Computed values

Task: estimate the DFT (PBEsol) result for MoTa in Amm2, #38.
Answer: resistivity at 300 K 7.3 μΩ cm

Q: What does DFT (PBEsol) give for InPd4Au in P3m1, #156 (same cell size and shape as AuAg4In)?
A: The resistivity at 300 K is 27.7 μΩ cm.

Task: estimate the r2SCAN meta-GGA result for IrY2Si in Amm2, #38.
Answer: resistivity at 300 K 68.0 μΩ cm

Q: What does DFT (PBEsol) give for TaRuCu in I4mm?
A: The resistivity at 300 K is 24.1 μΩ cm.

Task: estimate the r2SCAN meta-GGA result for Al7AgLa2 in P4mm, #99.
Answer: resistivity at 300 K 43.9 μΩ cm

Q: What does DFT (PBEsol) give for AlSc2Zr in P4/mmm?
A: The resistivity at 300 K is 46.1 μΩ cm.

Task: estimate the r2SCAN meta-GGA result for GaNbTiC in P-6m2, #187.
Answer: resistivity at 300 K 31.1 μΩ cm

Q: What does r2SCAN meta-GGA give for Sr2AgZn in Fm-3m?
A: The resistivity at 300 K is 22.5 μΩ cm.

Task: estimate the DFT (PBEsol) result for rock-salt HfN in Fm-3m (-1% biaxial strain in the (111) plane).
Answer: resistivity at 300 K 10.6 μΩ cm
In experiments on unstrained HfN (Fm-3m), the resistivity is 33 μΩ cm (295 K, handbook value).

Q: What does r2SCAN meta-GGA give for Sc6Al2CN in Fm-3m?
A: The resistivity at 300 K is 21.8 μΩ cm.

Q: What does r2SCAN meta-GGA give for CaPt3P in I4mm?
A: The resistivity at 300 K is 50.2 μΩ cm.

Task: estimate the r2SCAN meta-GGA result for Zr2CN in Pmmn.
Answer: resistivity at 300 K 13.1 μΩ cm

Q: What does DFT (PBEsol) give for Hf2VNbN4 in P3m1?
A: The resistivity at 300 K is 57.1 μΩ cm.

Q: What does r2SCAN meta-GGA give for CuLaSi in I-4m2, #119?
A: The resistivity at 300 K is 91.6 μΩ cm.

Task: estimate the DFT (PBEsol) result for Zr2AgCu in P4mm.
Answer: resistivity at 300 K 16.3 μΩ cm

Task: estimate the r2SCAN meta-GGA result for Ir5Ni in P-6m2, #187.
Answer: resistivity at 300 K 14.3 μΩ cm